First-principles data

r²SCAN+rVV10 predicts that monoclinic HgRb2S2 (space group C2/m) has a volume of 35 Å³/atom.

HSE06 hybrid DFT gives hexagonal ScMnO3 (space group P6_3cm) a volume of 11 Å³/atom.

r2SCAN meta-GGA predicts that cubic Rh8P3 (space group Pm-3m) has a volume of 15 Å³/atom.

r²SCAN+U predicts that orthorhombic RuMnO4 (space group Cmmm) has a volume of 10 Å³/atom.

r²SCAN+U gives trigonal VCrNaF6 (space group P312) a volume of 13 Å³/atom.

DFT (PBE) gives RbNbBr3 (space group P63/mmc) a volume of 32 Å³/atom.

r2SCAN meta-GGA predicts that orthorhombic Ni4FeTh (space group Cmmm) has a volume of 14 Å³/atom.

r²SCAN+rVV10 gives orthorhombic PdTlCl3 (space group Cmcm) a volume of 23 Å³/atom.

DFT (PBE) gives PbFCl-type ZrOS a volume of 14 Å³/atom. When ZrOS (P213) is measured, the volume is 15.40 Å³/atom (diffraction).

DFT (PBE) predicts that tetragonal PdRbCs5Te2 (space group I-4m2) has a volume of 57 Å³/atom.

r2SCAN meta-GGA predicts that rhombohedral Sn2K2O3 has a volume of 21 Å³/atom. When it is measured, the volume is 21.28 Å³/atom (diffraction).

r²SCAN+U+rVV10 predicts that tetragonal Fe2Cs6Cl7F5 (space group P4/mmm) has a volume of 26 Å³/atom.

r²SCAN+rVV10 predicts that tetragonal Zn3CuRb2Sb4 (space group P4_2/mcm) has a volume of 27 Å³/atom.

r²SCAN+D4 gives orthorhombic PtLi2S2 (space group Immm) a volume of 18 Å³/atom.

r2SCAN meta-GGA gives BaMnRuP2 (space group P4/nmm) a volume of 21 Å³/atom.

r2SCAN meta-GGA gives monoclinic Cs2FeS2O8 (space group C2/m) a volume of 18 Å³/atom.

DFT (PBE) gives hexagonal InPt2Sm (space group P6_3/mmc) a volume of 21 Å³/atom.

DFT (PBE) gives trigonal Pt2BaNa2 (space group P-3m1) a volume of 27 Å³/atom.

r2SCAN meta-GGA gives Li5Nb3O6F3 (space group P-62m) a volume of 10 Å³/atom.

r²SCAN+rVV10 predicts that tetragonal NbTlRb2Se4 (space group I-42m) has a volume of 33 Å³/atom.

r2SCAN meta-GGA gives tetragonal RuLa2LiO6 (space group P4_2/n) a volume of 12 Å³/atom. In the lab, RuLa2LiO6 (P21/c) shows a volume of 12.20 Å³/atom (diffraction).

DFT (PBE) gives rhombohedral PbSeO3 (space group R3m) a volume of 18 Å³/atom. As measured, PbSeO3 (P21/m) has a volume of 15.93 Å³/atom (diffraction).

r2SCAN meta-GGA gives K2O (space group Pnma) a volume of 20 Å³/atom. Measurements on K2O (Fm-3m) find a volume of 22.22 Å³/atom (diffraction).

r2SCAN meta-GGA predicts that orthorhombic SnMnMgSe4 (space group Imma) has a volume of 25 Å³/atom.